Computed values

GGA-PBE gives monoclinic As2 Ga4 P1 Sb1 (Cm, no. 8) a volume of 24.4 Å³/atom. SevenNet-0+D3(BJ) (machine-learned potential) gives monoclinic Cd1 Hg5 Se6 (Pm, no. 6) a volume of 29.5 Å³/atom. GGA-PBE gives cubic Gd1 Tl3 (Pm-3m, no. 221) a volume of 27.8 Å³/atom. Measurements on it find a volume of 25.79 Å³/atom (diffraction). EAM (force field) gives orthorhombic Fe1 Ni1 Pd1 (Imm2, no. 44) a volume of 12.6 Å³/atom. PET-OMat-S (machine-learned potential) predicts that tetragonal N1 Ti2 (I4_1/amd, no. 141) has a volume of 12.8 Å³/atom. When it is measured, the volume is 12.58 Å³/atom (diffraction). PET-OMAD-S+D3(BJ) (machine-learned potential) predicts that 3R-WS2 (R3m) has a volume of 16.5 Å³/atom. Measurements on WS2 (R3m) find a volume of 17.74 Å³/atom (diffraction). LDA predicts that Au3In (Pmmn) has a volume of 17.6 Å³/atom. In experiments on it, the volume is 17.98 Å³/atom (diffraction). PET-OMAD-S (machine-learned potential) gives Heusler CuAuZn2 a volume of 13.9 Å³/atom. Measurements on it find a volume of 14.38 Å³/atom (diffraction). PET-OMAD-S (machine-learned potential) gives B2NP (R3m) a volume of 8.7 Å³/atom. r²SCAN predicts that Hf4Sn2SiGeO16 (P-4m2) has a volume of 12.1 Å³/atom. Tersoff (force field) predicts that cubic Ge7 Si1 (P-43m, no. 215) has a volume of 22.3 Å³/atom. GGA-PBE gives triclinic Hf2 S7 Se1 Sn2 (P1, no. 1) a volume of 21.4 Å³/atom.